Simulation summary

Experimentally, SeO2 (P42/mbc) has a formation enthalpy of -225 kJ/mol, or -0.777 eV/atom (298 K). rMS-RPBEl gives SeO2 (C2/c, No. 15) (remark: doubtful: it includes the strain energy of another functional's geometry) a ΔEf of -0.46 eV atom⁻¹. MACE-MPA-0 (machine-learned potential) predicts that MnZn2InN (P4/mmm) has a polycrystalline shear modulus in the Voigt-Reuss-Hill approximation of 20.78 GPa, a Young's modulus (Voigt–Reuss–Hill average) of 57.74 GPa, a single-crystal elastic constant C11 of 106.1 GPa, a single-crystal elastic constant C12 of 75.97 GPa, a single-crystal elastic constant C13 of 67.61 GPa and a single-crystal elastic constant C33 of 151.7 GPa. HSE06 predicts that MgLa2ZrO6 (R-3) has a theoretical minimum direct band gap of 6.170 eV and a median optical transition energy of 10.29 eV. r2SCAN predicts that NpNi2Pb2 (I4/mmm, No. 139) has a total magnetic moment per atom of 0.01 μB per atom. SevenNet-l3i5 (machine-learned potential) predicts that Cr8Co (I4/mmm, No. 139) (+2.4% [100] uniaxial strain) has a strain-induced change in total energy of 2.441 meV per atom and a uniaxial stress (tension positive) of 2.746 GPa. PET-OMat-S (machine-learned potential) gives Fe3PtPd2Ni2 (Amm2, No. 38) a lowest optical phonon frequency at Γ (imaginary shown as negative) of 90.55 cm-1. LDA predicts that Rb2CoF6 (Fm-3m) has a N(E) within ~0.2 eV of EF of 0.895 states/eV per atom, a DOS spin polarization near EF of -100 % and a maximum site-projected spin moment of 0.783 Bohr magnetons. r2SCAN gives Y2Re2CSi2 (C2/m) (at 12 GPa) a N(E) within ~0.2 eV of EF of 0.489 states/eV per atom. BEEF-vdW gives Zn8SeTe7 (Pmm2) (+1.2% shear strain between [100] and [001]) an absorption edge at α = 10 μm⁻¹ of 2.411 eV, a spectral reflectance at 589 nm of 30.61 %, a refractive index n (λ = 589 nm) of 3.456 and a refractive index n (λ = 193 nm) of 1.457. OFR2 predicts that Ba2In6Cd (P-3m1, No. 164) has a N(E) within ~0.2 eV of EF of 0.506 states/eV per atom. r2SCAN predicts that La2ScInO6 (P2_1/c, No. 14) (pressure: 6 GPa) (remark: doubtful) has an effective mass of electrons of 0.86 mₑ. vdW-DF2 predicts that C2H10N2S5 (P2_12_12, No. 18) has a theoretical minimum direct band gap of 1.212 eV. In experiments on Pt3Sn (Pm-3m), the volume is 16.00 Å³/atom (diffraction). PET-OMAD-S (machine-learned potential) predicts that Cu3Au-type Pt3Sn has an atomic volume of 16.0 Å3/atom. LDA gives YGa (Cmcm, No. 63) (+1% [100] uniaxial strain) a N(E) within ~0.2 eV of EF of 0.840 states/eV per atom and an average electron speed at the Fermi level of 2.927 10⁵ m/s. EAM (force field) gives TiMo15 (Pm-3m) a longitudinal sound velocity vl (polycrystalline) of 6.434 km/s, a S-wave velocity of the polycrystalline material of 3.468 km/s and a θD from elastic constants of 460.2 K. MACE-MPA-0 (machine-learned potential) gives GeHfO4 (Amm2, No. 38) a ΔEf of -2.63 eV atom⁻¹. HSE06 predicts that PdPbS (Pca21) (on the lattice of PdSnS) has a theoretical band gap Eg of 0.00 eV. CHGNet 0.3.0 (machine-learned potential) gives ordered CuGa2S3I0.5Br0.5 (P1, No. 1) (pressure: 3 GPa) an atomic volume of 21.2 Å3/atom. HSE06 predicts that MnNi5Ga6 (Immm, No. 71) (remark: not the ground state; doubtful: it relaxed to a cell whose proportions differ from the given one's by over 8%) has a total magnetic moment per atom of 0.37 μB per atom. HISS gives Co2AlCu (P4mm) a total magnetic moment per atom of 0.92 μB per atom. M05-2X gives AuVF6 (R-3, No. 148) a theoretical minimum direct band gap of 5.133 eV. PBEsol gives CaNi2O3 (Pmmn) (on the lattice of CaCu2O3) a total magnetic moment per atom of 0.04 μB per atom. PET-OMat-S (machine-learned potential) gives BaMn3O4 (Cmmm, No. 65) a lowest optical phonon frequency at Γ (imaginary shown as negative) of 84.45 cm-1. v2-sregTM predicts that LaNi4Co (Cmmm, No. 65) has a total magnetic moment per atom of 0.47 μB per atom.